First-principles data

orthorhombic Ga₉Ru₃Zr₂ in Cmcm, no. 63 / Meep, on r2SCAN / wire-grid PER at 365 nm: 36.1 dB / optical transmission through the wire-grid polarizer (WGP) at 365 nm: 64 %
cubic Ca₂H₆Ru in Fm3̄m, no. 225 / r2SCAN meta-GGA / bulk modulus: 61 GPa
Li2PdIn in F-43m / r2SCAN meta-GGA / width of the spectral range with hyperbolic behavior: 0.00 eV / C*: 24 / L*: 92 / a* (+ red, − green): -4 / b*: 24 / lowest principal plasma energy: 7.39 eV
CuAl2-type iron distannide, (112) face / r2SCAN meta-GGA / γ_surf: 0.82 J/m2
monoclinic Ba₃InN in C2/m, no. 12 / Boltzmann equation in r2SCAN / r2SCAN BTE coherent share of κ_lat at 300 K: 8.79 % / mode-averaged phonon linewidth normalized by frequency at 300 K with the r2SCAN meta-GGA: 5.7 %
HP3-silicon disulfide / DD-RSH-CAM / calculated minimum direct energy gap less the fundamental gap with the dielectric-dependent range-separated hybrid DD-RSH-CAM: 0.14 eV
HfZrSeS5 in Pm / HSE06 hybrid DFT / calculated energy gap: 1.79 eV
monoclinic Hg₈In in C2/m, no. 12 / vdW-DF-cx / formation energy: -0.01 eV/atom
tetragonal Al₂BeN₄Si in I4̄2m, no. 121 / HSE06 hybrid DFT / calculated lowest direct bandgap: 4.69 eV / mass density: 3.26 g/cm3 / E_compound − E_competing phases: 53 meV atom⁻¹
orthorhombic BiIn₂Se₃ in Immm, no. 71 / r2SCAN+rVV10 / formation energy: -0.45 eV/atom
monoclinic AlGa₂Te₃ in C2/m, no. 12 / r2SCAN+D4 / mass density: 4.88 g/cm3 / E_compound − E_competing phases: 0 meV atom⁻¹
triclinic nickel metavanadate / r2SCAN+U / bulk modulus: 108 GPa
tetragonal HgMgP₄Si₂ in I4̄, no. 82 / r2SCAN meta-GGA / λ (r2SCAN, 0.1 holes/atom): 0.58 / logarithmic average frequency of the Eliashberg function α²F(ω) from r2SCAN with 0.1 doped holes per atom: 17.2 meV / anisotropic Tc at a doping of 0.1 holes per atom (r2SCAN): 4.1 K / superconducting critical temperature Tc at a hole concentration of 0.1 per atom in r2SCAN: 3.5 K
tetragonal lithium scandate (LiScO₂) in I4₁/amd, no. 141 / r2SCAN meta-GGA / mass density: 3.44 g/cm3 / E_compound − E_competing phases: -67 meV atom⁻¹ / atomisation energy per atom: 6.07 eV/atom
tetragonal BaMn₂P₂ in I4/mmm, no. 139 / HSE06 hybrid DFT / calculated energy gap: 1.03 eV
hexagonal octalithium silicate (Li₈SiO₆) in P6₃cm, no. 185 / r2SCAN meta-GGA / bulk modulus: 85 GPa
rhombohedral AgS₂Sc in R3m, no. 160 / Boltzmann equation in r2SCAN+rVV10 / mean relative phonon linewidth at 300 K (BTE, r2SCAN): 29.77 %
cubic Ag₂MgSn in Fm3̄m, no. 225 / r2SCAN meta-GGA / formation energy: -0.03 eV/atom
monoclinic B₂CaO₆Sr₂ in C2/m, no. 12 / a photodiode's simulation (drift-diffusion, with HSE06's gap and AMSET on r2SCAN's bands) / photodiode 3 dB bandwidth: 1.582 GHz / bandwidth-efficiency product: 0.05 GHz / saturation photocurrent per unit area: 799.7 A/cm² / photodiode quantum efficiency (QE) at 213 nm: 3 %
cubic GaNi₂Ta in Fm3̄m, no. 225, (110) face, spin polarization neglected / r2SCAN meta-GGA / WF: 4.54 eV
tetragonal Ag₃Cu₂ in P4/nmm, no. 129, (103) face / r2SCAN meta-GGA / γ_surf: 1.19 J/m2
tetragonal InTe₄Y₅ in I4/m, no. 87 / r2SCAN+rVV10, for the best-conducting or the mean polarisation (remark: above a zero of ε1 at 1.04 eV that is too damped to count) / lowest plasmon resonance energy (max-conductivity or avg. polarization): 15.50 eV
orthorhombic Ge₂N₃Na in Cmc2₁, no. 36 / r2SCAN+rVV10 / modulus of rigidity: 85 GPa / elastic modulus (E): 215 GPa
trigonal Cu₂Hf₃Os in P3̄m1, no. 164 / r2SCAN meta-GGA / modulus of rigidity: 65 GPa / elastic modulus (E): 171 GPa
monoclinic HfN₆Ta₃ in P2₁/m, no. 11 / r2SCAN meta-GGA / magnetic moment: 0.00 μB/atom
tetragonal LuNi₄P₂ in P4₂/mnm, no. 136, (301) face, spin polarization neglected / r2SCAN meta-GGA / WF: 4.16 eV
tetragonal thallium gallium telluride (TlGaTe₂) in I4/mcm, no. 140 / DD-r2SCANH with spin-orbit coupling / DD-r2SCANH minimum direct gap minus fundamental gap: 0.00 eV
rhombohedral As₂STe₂ in R3̄m, no. 166 / r2SCAN's bands fitted to HSE06's (with spin-orbit coupling) / energy gap Eg of the band structure used, at the HSE06+SOC level: 0.83 eV
MnP-type NiSi in Pnma / linear response in r2SCAN / λep (r2SCAN, with any SOC correction): 0.22
monoclinic O₅Y₂Zr in P2₁/c, no. 14, temperature: 300 / r2SCAN meta-GGA / largest principal value of the r2SCAN BTE lattice thermal conductivity tensor at 300 K: 2.12 W/mK / direction-averaged phonon thermal conductivity of the isotopically pure crystal at 300 K from the Boltzmann transport equation with r2SCAN: 1.76 W/mK / four-phonon (4ph) share of scattering among the phonons responsible for heat transport at 300 K from the Peierls–Boltzmann equation in r2SCAN: 18.8 % / Λ at κ_cum/κL = 0.5 (r2SCAN phonon BTE, 300 K): 8.5 nm / aa component of the lattice thermal conductivity tensor at 300 K (BTE with r2SCAN force constants): 1.50 W/mK / component of the lattice thermal conductivity tensor along b at 300 K (DFT-r2SCAN, BTE): 2.12 W/mK
tetragonal La₂Ni₃Si₄Zn in P4̄m2, no. 115, spin-orbit: if heavy / r2SCAN with the coupling to phonons / γ (r2SCAN, with SOC correction if any): 14.92 mJ/(mol K²)
alumotantite (aluminum tantalate) / Boltzmann equation in the hybrid HSE06 / κC/(κP + κC) at 300 K (phonon BTE, HSE06): 5.73 % / HSE06 Boltzmann-transport lattice thermal conductivity anisotropy (highest/lowest direction) at 300 K: 1.99 / HSE06-BTE phonon thermal conductivity at 300 K, minimised over all directions: 6.97 W/mK / HSE06-BTE average phonon linewidth normalized by frequency at 300 K: 1.26 % / κl,avg (HSE06, T = 300 K): 11.1 W/mK [measured: AlTaO4 (C2/m): thermal conductivity = 3.9 W/(m K) (polycrystal, 94.5% dense, 298 K, laser flash with DSC heat capacity)]